DFT results

Compound; Space group; System; measured; Method; Remark; Result
Ba4Po3S; Pm-3m; -; -; PBEsol; -; "reciprocal of the direction-averaged inverse hole effective mass 0.305 mₑ; isotropic shear modulus μ (Hill approximation) 17.67 GPa; isotropic Young's modulus in the Voigt–Reuss–Hill (VRH) scheme 44.64 GPa; elastic tensor component C11 76.38 GPa; elastic tensor component C12 8.89 GPa"
tetragonal AgS₂Sc; P4̄2₁m; -; -; LDA; without LO-TO splitting; highest phonon wavenumber at q = 0 (without LO–TO splitting) 320 1/cm
tetragonal Al₂AsInP₂; I4̄m2; -1.2% [110] uniaxial strain; -; r²SCAN; -; "unit-cell edge length a 3.997 Å; lattice parameter c 17.14 Å; mass density 3.709 g/cm3; mean distance to the closest neighbouring atom 2.421 Å; distance from aluminum to the closest atom in its first coordination shell 2.385 Å; longest Al–neighbour distance in the first coordination sphere 2.453 Å"
TiMo2Si2C5; P3m1; -; -; r2SCAN+SOC; -; enthalpy of formation 0.0 eV/atom
hexagonal I₃RbV; P6₃/mmc; -; I3RbV (P63cm): volume = 37.76 Å³/atom (diffraction); r²SCAN; not the ground state; cell volume per atom 39 A^3/atom
Al4PAsSb2; P3m1; -; -; HSE06; -; calculated smallest direct gap 0.995 eV
monoclinic N₆TiZn₃Zr₂; C2/m; -; -; AM05; -; reciprocal of the direction-averaged inverse hole effective mass 0.544 mₑ
tetragonal Ge₄Ti₄V₃Zr; I4̄2m; -; -; PBEsol; -; cell volume per atom 15 A^3/atom
RbNaLi2Se2; P4mm; -; -; r²SCAN; -; enthalpy of formation -1.4 eV/atom
tetragonal AuMoZn; P4mm; -; -; PBEsol; -; "electronic density of states near the Fermi level (within about 0.2 eV) 0.593 states/eV per atom; isotropic shear modulus μ (Hill approximation) 59.53 GPa; isotropic Young's modulus in the Voigt–Reuss–Hill (VRH) scheme 160.9 GPa; elastic tensor component C11 315.6 GPa; elastic tensor component C12 108.6 GPa; elastic tensor component C13 144.2 GPa"
rhombohedral Pd₃Se₂; R32; -; -; r²SCAN; -; ρ × λ parallel to the c axis 21.87 10⁻¹⁶ Ω m²
tetragonal Cu₈Ir; I4/mmm; +1.5% [110] uniaxial strain; -; HSE06; -; "electronic density of states near the Fermi level (within about 0.2 eV) 0.288 states/eV per atom; E(ε) − E(0) 0.640 meV per atom; uniaxial normal stress (compression negative) 1.042 GPa"
rhombohedral Ag₂Au₃Sn; R32; same cell size and shape as Au₃In₂Sn; -; HSE06; -; calculated E_gap 0.0 eV
orthorhombic ordered Cd₀.₈Hg₀.₂S₀.₈Te₀.₂; Imm2; -; -; Stillinger-Weber (force field); without LO-TO splitting; highest phonon wavenumber at q = 0 (without LO–TO splitting) 376 1/cm
rhombohedral InNaO₂; R3m; -; InNaO2 (rhombohedral delafossite, R-3m): band gap = 3.9 eV (powder, diffuse reflectance spectroscopy); r2SCAN0; -; calculated E_gap 4.5 eV
monoclinic Li₂MnScSe₄; P2/m; -; -; r²SCAN; -; magnetization M 0.5 μB/atom
hexagonal Al₂LaPt₃; P6/mmm; -; -; SG4; -; electronic density of states near the Fermi level (within about 0.2 eV) 0.320 states/eV per atom
Sr2SiF8; C2/m; +2% uniaxial strain along [001]; -; r2SCAN+D4; -; cell volume per atom 14 A^3/atom
orthorhombic Hf₂MgN; Cmcm; -; -; PBEsol; -; cell volume per atom 16 A^3/atom
tetragonal MgNiSi; P4/nmm; -; -; PBEsol; -; cell volume per atom 15 A^3/atom
CdI2-type NiO₂; -; -1.6% [11̄00] uniaxial strain; -; r2SCAN+D3(BJ); doubtful: two programs disagree under rVV10; calculated smallest direct gap 1.530 eV
tetragonal Al₃CuN₂S₂; P4̄m2; -; -; mTASK; -; electron band mass 0.74 mₑ
NbTi3N4; Pmmm; -; -; MS-PBEl; -; electronic density of states near the Fermi level (within about 0.2 eV) 0.390 states/eV per atom
rock-salt CZr; Fm3̄m; -; -; HSEsol; -; electronic density of states near the Fermi level (within about 0.2 eV) 0.107 states/eV per atom
trigonal Al₂C₂Ca; P3̄m1; -; -; PBE0; -; calculated smallest direct gap 3.491 eV
rhombohedral BiSZn₂; R3̄m; -; -; PBEsol; -; enthalpy of formation -0.2 eV/atom
YCuNiP2; I-4m2; -; -; rMS-RPBEl; -; enthalpy of formation -0.8 eV/atom
tetragonal ordered Cs₀.₅K₀.₅CdAs; P4mm; -; -; PET-OMAD-S (machine-learned potential); -; "isotropic shear modulus μ (Hill approximation) 14.05 GPa; isotropic Young's modulus in the Voigt–Reuss–Hill (VRH) scheme 34.55 GPa; elastic tensor component C11 54.00 GPa; elastic tensor component C12 10.06 GPa; elastic tensor component C13 12.76 GPa; elastic tensor component C33 24.36 GPa"
orthorhombic KNa₂P; Pmmn; -; -; HSE06; -; "unit-cell edge length a 4.923 Å; b lattice parameter 6.445 Å; lattice parameter c 7.080 Å; mass density 1.716 g/cm3; mean distance to the closest neighbouring atom 3.062 Å; distance from phosphorus to the closest atom in its first coordination shell 2.926 Å"
rhombohedral Cd₃S₂Se₂Sn; R3m; -; -; AM05; -; electronic density of states near the Fermi level (within about 0.2 eV) 0.115 states/eV per atom
tetragonal CuRuTi₂; P4/mmm; -; -; HSE06; -; calculated E_gap 0.0 eV
Ti4NbCo; P4/mmm; -; -; PBEsol; without LO-TO splitting; highest phonon wavenumber at q = 0 (without LO–TO splitting) 303 1/cm